* K5AgO2Te (P4/mmm): PBEsol θD from elastic constants 211.4 K
* TiSi2-type RuAl2: HSE06 θD from elastic constants 606.0 K; vs measured: Debye temperature = 520 K (orthorhombic TiSi2 type, ceramic, from elastic constants, ultrasonic pulse echo)
* Co3Pd5 (P2/m): MACE-MPA-0 (machine-learned potential) (remark: not the ground state) θD from elastic constants 370.8 K
* FePt6Au (I4/mmm): MACE-MPA-0 (machine-learned potential) θD from elastic constants 253.8 K
* MgPtPd2 (P4/mmm): r2SCAN θD from elastic constants 288.5 K
* Al3Ga2P2As3 (Cm): GFN1-xTB (tight binding) θD from elastic constants 348.5 K
* Ag3VS3Te (R3m): PBEsol θD from elastic constants 175.4 K
* V4WCr3N4 (Amm2): PBEsol θD from elastic constants 700.4 K
* HfPtGe (Pnma), at the lattice parameters of WPtGe: PBEsol θD from elastic constants 334.7 K
* AgPbSeF (P4/nmm): r2SCAN θD from elastic constants 202.2 K
* Pt3PdGe4 (Pm), at the lattice parameters of Pt3NiGe4: PBEsol θD from elastic constants 308.2 K
* BaZnGe2O6 (R-3), at the lattice parameters of SrZnGe2O6: r2SCAN θD from elastic constants 448.1 K
* Pd2SSe (P-4m2): PBEsol θD from elastic constants 190.9 K
* Ge (P43212): vdW-DF-cx θD from elastic constants 346.4 K; vs measured: Ge (diamond, Fd-3m): Debye temperature = 370 K (0 K)
* MgZn4S3Se2 (R3m): r2SCAN θD from elastic constants 318.5 K
* WC-type MoN: PBEsol θD from elastic constants 695.2 K